The (112̄0) facet of ordered Cd₀.₅Zn₀.₅Se [P3m1] (8.2 Å slab) was studied in r²SCAN, where its electron affinity equals 3.89 eV.
Within r²SCAN, C15 RbBi₂ (remark: doubtful) is found to have a DOS within ~0.4 eV of EF of 0.552 states/eV per atom.
Neutral As_Ga (next to 3 As and 1 P) in Al1 As1 Ga2 P2 [P3m1] (24-atom host supercell) was studied in PBE+D3, where its computed HOMO-LUMO gap equals 0.164 eV.
Within r²SCAN, the (10-10) surface of wurtzite AlAs [P63mc] (10.4 Å film) is found to have an ionisation energy of 5.63 eV. As measured, AlAs (F-43m) has an ionisation energy of 6 eV.
The (010) facet of alpha-zirconium monosilicide [Pnma] (5.7 Å slab) was studied in GGA-PBE (remark: doubtful: it includes the strain energy of another functional's geometry), where its surface energy equals 1.81 J/m2.
Within GGA-PBEsol, the (0001) surface of GdCl3 [P63/m] (8.1 Å film) (remark: doubtful: it includes the strain energy of another functional's geometry) is found to have a surface energy of 0.37 J/m2.
A sheet of Se6 Sn2 Ti1 [C2/m] (1L nanosheet) was studied in r²SCAN, where its DOS within ~0.2 eV of EF equals 0.175 states/eV per atom.
The (010) facet of ordered NiGe₀.₅Si₀.₅ [P2₁/m] (8.4 Å slab) was studied in GGA-PBEsol, where its DOS within ~0.2 eV of EF equals 0.412 states/eV per atom.
α-PbO [P4/nmm] was studied in rev-vdW-DF2, where its volume per atom equals 20.5 A^3/atom. In experiments on PbO (P4/nmm), the volume is 19.67 Å³/atom (182 K, diffraction).
B2 SrCd was studied in WC, where its DOS within ~0.4 eV of EF equals 0.749 states/eV per atom.
Within r²SCAN, a neutral B-on-Al antisite (site 3 of 3) in B2Al3P4As [R3m] (40-atom cell) is found to have an average outward displacement of the defect's nearest neighbors of -0.246 Å and a maximum change in position of a host atom of 0.274 Å.
The (110) facet of zinc blende gallium nitride (4.8 Å slab) was studied in LDA, where its electron affinity equals 4.60 eV. Experimentally, GaN (P63mc) has an electron affinity of 4.1 eV.
Within MACE-MPA-0 (machine-learned potential), Al1 N8 Sc6 Ti1 [Fm3̄m] is found to have a bulk elastic modulus of 226 GPa.
Within r2SCAN+rVV10, MnFeNi [I4mm] is found to have a net magnetization of 2.14 Bohr magnetons per atom.
As substituting for N (next to 6 Hf) in Hf2Ti2AlN3 [P63/mmc] (5.56% As) was studied in GGA-PBE, where its DOS within ~0.4 eV of EF equals 0.310 states/eV per atom.
ordered ZnSe₀.₂₅Te₀.₆₂₅S₀.₁₂₅ [Pm] was studied in GGA-PBE, where its mean Te–neighbor distance (4 nearest neighbors) equals 2.640 Å and its mean S–neighbor distance (4 nearest neighbors) equals 2.438 Å.